Crystal	Symmetry	System	Functional	Remark	Result	experiment
HfTaCSi	R3m	-	WC	-	density of states within about 0.2 eV of the Fermi level 0.662 states/eV per atom; mean Fermi velocity 3.921 10⁵ m/s	-
AlNi	#156	-	DFT-PBE	-	density 5.521 g/cm³; mean distance to the nearest neighbour 2.447 Å; lattice constant a 2.747 Å; lattice constant c 11.83 Å; mean distance from the Al site to its 12 nearest neighbours 2.666 Å	AlNi (Pm-3m): density 5.86 g/cm³
BaSnO3	Pm-3m	at 8 GPa	AM05	without LO-TO splitting	top optical phonon 682 cm-1	BaSnO3 (cubic perovskite, Pm-3m): highest zone-centre phonon 723 cm⁻¹ (single crystal, LO3 mode, flux-grown, far-IR spectroscopy)
CsKY2Cd2N4	I-42m	-0.8% biaxial strain in the (001) plane	DFT-PBEsol	doubtful: the gap is so narrow that the bands may be inverted	hole mass (harmonic mean over directions) 1.577 m_e	-
1T-NbTe2	#164	(0001) biaxial strain, ε = +3%	optB86b-vdW	-	volume 27.3 Å³/atom	unstrained NbTe2 (C2/m): volume 26.20 Å³/atom (diffraction)
WTeMo2O12	#75	-	DFT-r2SCAN	-	volume 13.2 Å³/atom	-
CaMn2PAs	#156	-	DFT-PBE	-	volume 19.8 Å³/atom	-
LiMnAu2	#225	under 2 GPa pressure	LAK	-	density of states within about 0.2 eV of the Fermi level 0.356 states/eV per atom; mean Fermi velocity 9.444 10⁵ m/s; spin polarisation near the Fermi level -25.60 %; largest spin moment on one atom 4.263 μB	-
SbTlSe2	#166	-	DFT-PBEsol	-	density 7.301 g/cm³; mean distance to the nearest neighbour 2.956 Å; lattice constant a 4.151 Å; lattice constant c 22.14 Å; mean distance from the Sb site to its 6 nearest neighbours 2.882 Å	-
GaBP2	#156	(0001) biaxial strain, ε = +0.5%	PET-OMat-S (machine-learned potential)	-	energy relative to the unstrained cell 0.587 meV/atom; mean in-plane stress, positive in tension 1.128 GPa	-
WTi3O8	#8	(001) biaxial strain, ε = -1.6%	DFT-PBEsol	-	volume 11.0 Å³/atom	-
CdZn2Te3	#20	(100) biaxial strain, ε = +0.75%	bond-order (force field)	-	energy relative to the unstrained cell 0.605 meV/atom; mean in-plane stress, positive in tension 0.439 GPa	-
ordered W0.75Mo0.25SeTe	#25	(010) biaxial strain, ε = -1.5%	PBE+D3(BJ)	-	longest distance from Mo to its first shell of neighbours 2.702 Å; strain normal to the (010) plane 0.761 %	-
rock-salt ScN	#225	-	PBE+rVV10L	-	Poisson's ratio (Hill average) 0.190; longitudinal speed of sound in a polycrystal 9.872 km/s; transverse speed of sound in a polycrystal 6.108 km/s; elastic Debye temperature 890.1 K	Debye temperature 721 K
GeSSe	-	2D sheet	DFT-PBEsol	-	lowest optical phonon at the zone centre (negative if imaginary) 119.4 cm⁻¹	-
Al3PAs2	I-4m2	-	DFT-PBE	-	computed smallest direct gap 1.843 eV	-